{"formula": "Th5Sn4", "sg": "P63/mcm", "xc": "r²SCAN+rVV10", "bulk elastic modulus [GPa]": 82}
{"formula": "Sr2CuGa", "sg": "R3m", "xc": "rev-vdW-DF2", "V/N [Å³/atom]": 32.4}
{"formula": "CaSn4Te5", "sg": "R-3m", "case": "temperature: 300, mass of: Ca, mass: 118.7", "xc": "Boltzmann equation in r²SCAN+rVV10, with Ca's mass set to 118.7", "orientation-averaged phonon thermal conductivity at room temperature from the Boltzmann transport equation using r²SCAN and a modified mass for one element [W/(m·K)]": 1.27, "phonon thermal conductivity κph in the highest-κ direction at room temperature, from the Boltzmann equation with r2SCAN and a modified mass for one element [W/(m·K)]": 1.31, "smallest principal component of the lattice thermal conductivity tensor at room temperature from the Boltzmann transport equation with r²SCAN and a modified mass for one element [W/(m·K)]": 1.19, "κ_lat anisotropy ratio (max/min) at room temperature from the r2SCAN phonon BTE with mass substitution on a single element": 1.10, "direction-averaged κL at room temperature without isotope scattering (r2SCAN phonon BTE, modified atomic mass for one element) [W/(m·K)]": 1.27, "average frequency-normalised phonon broadening at room temperature from Boltzmann transport in r2SCAN with a modified mass for one element [%]": 4.63}
{"formula": "Bi3FeO7", "sg": "C2221", "xc": "DFT (r2SCAN)", "TD-DFT optical penetration depth δp at λ = 30.4 nm [nm]": 14.7, "TD-DFT optical penetration depth δp at λ = 58.4 nm [nm]": 11.1, "reflectance at a wavelength of 30.4 nm from time-dependent density functional theory [%]": 0.71, "reflectance at a wavelength of 58.4 nm from time-dependent density functional theory [%]": 7.6}
{"formula": "Ta6CN", "sg": "P-31c", "case": "(11-22) surface", "xc": "DFT (r2SCAN)", "E_surf [J m-2]": 2.62}
{"formula": "Sr2SnBi2", "sg": "Immm", "xc": "r²SCAN+rVV10", "D_calc [g cm⁻³]": 6.92, "energy relative to the most stable decomposition products [meV/atom]": 39, "cohesive energy [eV/atom]": 3.27, "DOS at the Fermi level [per eV per atom]": 0.37}
{"formula": "ZrAuIn", "sg": "F-43m", "xc": "DFT (r2SCAN)", "ε∞": 20.70, "lowest optical phonon frequency ω_opt(Γ) [cm⁻¹]": 154, "ω_max(Γ) with LO–TO splitting [cm⁻¹]": 185, "maximum principal static relative permittivity": 23.6}
{"formula": "AlGeO2", "sg": "R-3m", "xc": "DFT (r2SCAN)", "bulk elastic modulus [GPa]": 163}
{"formula": "Sr2VO(PO4)2", "sg": "Cc", "xc": "r²SCAN+U", "remark": "the magnetic order is undecided", "net magnetic moment μ [μB/atom]": 0.07}
{"formula": "ordered Mg0.5Cd0.25Zn0.25Se", "sg": "I-42m", "xc": "derived from AMSET without the carriers' screening of phonons (r²SCAN's bands fitted to HSE06's, with spin-orbit coupling), and from the phonons' Boltzmann equation (r²SCAN+rVV10)", "maximum n-type thermoelectric figure of merit at 900 K (κL scaled from 300 K)": 0.174}
{"formula": "ScTi2Al5", "sg": "I4/mmm", "xc": "DFT (r2SCAN)", "bulk elastic modulus [GPa]": 104}
{"formula": "Ca2V3O8", "sg": "C2/m", "xc": "r²SCAN+U+rVV10", "E_form [eV/atom]": -2.84}
{"formula": "lanthanum oxytelluride (La2O2Te)", "sg": "P-3m1", "xc": "DFT (r2SCAN)", "net magnetic moment μ [μB/atom]": 0.00}
{"formula": "Tm6Ni2Pb", "sg": "Immm", "xc": "DFT (r2SCAN)", "photon-energy span of the hyperbolic band [eV]": 0.00, "C*ab": 3, "L*": 77, "a* (CIE 1976 L*a*b*)": 1, "b* value": 3, "minimum plasma frequency over polarization directions [eV]": 1.27}
{"formula": "Mg3V2O8", "sg": "Cmce", "xc": "r²SCAN0", "total (electronic + ionic) dielectric constant": 8.7, "lab value": "static permittivity = 9.59 (polycrystal, microwave measurement at 13.69 GHz)"}
{"formula": "Ag2NiF6", "sg": "P42/mnm", "case": "(101) surface", "xc": "DFT (r2SCAN)", "vacuum work function [eV]": 6.66}